Computed values

At the r²SCAN+D4 level, Mg2SeS (space group P4/nmm) (superlattice, 4/4 stacking) shows a volume of 19 Å³/atom.

According to mBEEF, Rh5Zn (space group P4/mmm) (+1.6% biaxial strain parallel to (001)) has a volume of 14 Å³/atom.

According to OFR2, WRu5 (space group P-62m) has a volume of 14 Å³/atom.

According to LDA, ZnCu2Cl4 (space group I-42m) (external pressure of 16 GPa) has a volume of 16 Å³/atom.

According to GGA-PBEsol, zinc-blende AlAs (space group F-43m) has a volume of 23 Å³/atom. As measured, it has a volume of 22.67 Å³/atom (diffraction).

At the GGA-PBEsol level, LaRuIn5 (space group P4/mmm) shows a volume of 24 Å³/atom.

At the r²SCAN+SOC level, CaPtPb2O6 (space group Cmmm) (at 7.5 GPa) shows a volume of 13 Å³/atom.

At the r²SCAN level, BaTiN2 (space group I-42d) (external pressure of 10 GPa) shows a volume of 16 Å³/atom.

At the r²SCAN+SOC level, Mg6Cu2Pd (space group P-3m1) shows a volume of 17 Å³/atom.

According to rev-vdW-DF2, Hf3S3Se2Te (space group P3m1) (+2.25% biaxial strain in the (0001) plane) has a volume of 25 Å³/atom.

At the BEEF-vdW level, Zr2Cu3In2 (space group R-3m) shows a volume of 19 Å³/atom.

According to PET-OMAD-S (machine-learned potential), WGe3O8 (space group Immm) has a volume of 10 Å³/atom.

According to r²SCAN, Zr3HfCu2 (space group P4/mmm) has a volume of 19 Å³/atom.

At the r²SCAN level, MgGa2SnN4 (space group I-42m) shows a volume of 13 Å³/atom.

At the r²SCAN level, TiSiO4 (space group Cmmm) shows a volume of 9 Å³/atom.

According to LDA, 2-MnP4 (space group P-1) (+1% biaxial strain parallel to (010)) has a volume of 14 Å³/atom. Experimentally, unstrained MnP4 (P-1) has a volume of 14.61 Å³/atom (diffraction).

According to r²SCAN, La3Y3InGa2Ge3 (space group C2) (-3% biaxial strain parallel to (001)) has a volume of 25 Å³/atom.

According to SOGGA11, IrCuAl2 (space group P-6m2) has a volume of 15 Å³/atom.

At the HSE06 level, Fe2GaV (space group Fm-3m) (-0.75% biaxial strain in the (001) plane) shows a volume of 11 Å³/atom.

At the GGA-PBEsol level, LaSc2In3 (space group P4/mmm) shows a volume of 24 Å³/atom.

According to r²SCAN, TiGaSi (space group Cmcm) has a volume of 15 Å³/atom.

At the AM05 level, PdAg (space group Pmmn) shows a volume of 15 Å³/atom.

According to HSE06, PtIr2 (space group P-3m1) has a volume of 14 Å³/atom.

At the LDA level, In4C2SSe (space group I-4) shows a volume of 20 Å³/atom.